- ordered HgSe0.5Te0.5 (P3m1, #156), [1-100] axis strained uniaxially by +2.25%: r2SCAN energy relative to the unstrained cell 1.681 meV/atom, uniaxial stress, positive in tension 0.795 GPa
- Co2AlSi (Fm-3m, #225), +0.8% (110) biaxial strain: HSE06 density of states within about 0.2 eV of the Fermi level 0.198 states/eV per atom, spin polarisation near the Fermi level 24.74 %, largest spin moment on one atom 0.929 μB, energy relative to the unstrained cell 1.769 meV/atom, mean in-plane stress, positive in tension 3.081 GPa
- KLiSe (P-6m2): r2SCAN formation energy -1.3 eV/atom
- Ti3GeO8 (P-4m2, #115): r2SCAN density 2.039 g/cm³, mean distance to the nearest neighbour 1.774 Å, lattice constant a 5.831 Å, lattice constant c 8.248 Å, mean distance from Ti to its 4 nearest neighbours 1.803 Å, mean distance from Ge to its 4 nearest neighbours 1.734 Å
- WP (P-6m2, #187): PBEsol phonon-limited resistivity at 300 K 10 μΩ cm; vs experimental value: WP (orthorhombic MnP-type (B31), Pnma): resistivity = 40 μΩ cm (single crystal, 295 K, four-probe resistivity)
- ScRhGe (P-62m, #189): WC (remark: doubtful: it includes the strain energy of another functional's geometry) formation energy -1.0 eV/atom
- ordered Ti0.25Hf0.25Zr0.5 (Cmmm, #65): optB86b-vdW density of states within about 0.2 eV of the Fermi level 1.574 states/eV per atom, mean Fermi velocity 3.967 10⁵ m/s
- anatase TiO2, [110] axis strained uniaxially by +0.5%: PBEsol (remark: without LO-TO splitting) highest zone-center phonon frequency 618 cm-1; vs experimental value: unstrained TiO2 (anatase, I41/amd): highest zone-centre phonon = 639 cm⁻¹ (powder, Raman)